{"formula": "NiLaO3", "sg": "Imma", "case": "-4.5% (001) biaxial strain", "xc": "GGA-PBEsol", "theoretical Eg [eV]": 0.00, "lab value": "unstrained NiLaO3 (R-3c): band gap 0 eV (a metal, no gap)"}
{"formula": "AlCuAg2Se4", "sg": "I-4", "xc": "r²SCAN", "V/N [A^3/atom]": 23.7}
{"formula": "CoZnKH6", "sg": "P312", "case": "at p = 5 GPa", "xc": "HSE", "theoretical Eg [eV]": 2.84}
{"formula": "Cd6MgS7", "sg": "R3m", "xc": "GGA-PBEsol", "electron effective mass m* [m0]": 0.14}
{"formula": "SnInO3", "sg": "P-31m", "xc": "HSE", "theoretical Eg [eV]": 2.24}
{"formula": "TiCo4Ir", "sg": "F-43m", "xc": "GGA-PBEsol", "elastic stiffness c44 [GPa]": 112.8, "maximum spin magnetic moment on a single atom [μ_B]": 1.506, "Poisson's ratio (Voigt–Reuss–Hill average)": 0.310, "longitudinal acoustic velocity (polycrystalline average) [km s⁻¹]": 5.870, "aggregate shear-wave velocity VS [km s⁻¹]": 3.078, "Debye characteristic temperature from elastic data [K]": 450.8}
{"formula": "Ga3PAs2", "sg": "I-4m2", "xc": "PET-OMAD-S (machine-learned potential)", "remark": "without LO-TO splitting", "highest phonon wavenumber at q = 0 (without LO–TO splitting) [cm-1]": 341}
{"formula": "NbW5Ta6", "sg": "Immm", "xc": "MACE-MPA-0 (machine-learned potential)", "Hill-averaged shear modulus GH [GPa]": 79.09, "Young's modulus (Voigt–Reuss–Hill average) [GPa]": 216.1, "Poisson's ratio (Voigt–Reuss–Hill average)": 0.366, "longitudinal acoustic velocity (polycrystalline average) [km s⁻¹]": 4.720, "aggregate shear-wave velocity VS [km s⁻¹]": 2.171, "Debye characteristic temperature from elastic data [K]": 281.6}
{"formula": "CoLiNa2H6", "sg": "Fm-3m", "xc": "r²SCAN", "electron effective mass m* [m0]": 0.89}
{"formula": "YTlSe2", "sg": "R-3m", "xc": "r²SCAN", "Hill-averaged shear modulus GH [GPa]": 25.43, "Young's modulus (Voigt–Reuss–Hill average) [GPa]": 63.83, "elastic stiffness c11 [GPa]": 80.00, "elastic stiffness c12 [GPa]": 22.78, "elastic stiffness c13 [GPa]": 27.87}
{"formula": "RbKH2S2O6", "sg": "P1", "case": "-3% uniaxial strain along [001]", "xc": "GGA-PBEsol", "electron effective mass m* [m0]": 1.30}
{"formula": "distrontium silicate", "sg": "I4/mmm", "xc": "rigid-ion Morse (force field)", "bulk modulus K [GPa]": 132}
{"formula": "C28H24N2O4S4", "sg": "P-1", "xc": "r2SCAN+D3(BJ)", "lowest ω_opt(Γ) (< 0 if imaginary) [cm-1]": 44.87}
{"formula": "In6N4PAs", "sg": "P3m1", "xc": "r²SCAN", "V/N [A^3/atom]": 19.0}
{"formula": "Sc2Co3In", "sg": "P63/mmc", "xc": "HSE", "mean density of states in a window of roughly ±0.4 eV centred on EF [states/eV per atom]": 0.415, "spin polarisation in the vicinity of the Fermi level [%]": -18.62, "maximum spin magnetic moment on a single atom [μ_B]": 1.988}
{"formula": "Al3Zr5", "sg": "I4/mcm", "case": "uniaxial strain ε = -1.5% along [001]", "xc": "MACE-MPA-0 (machine-learned potential)", "V/N [A^3/atom]": 20.4}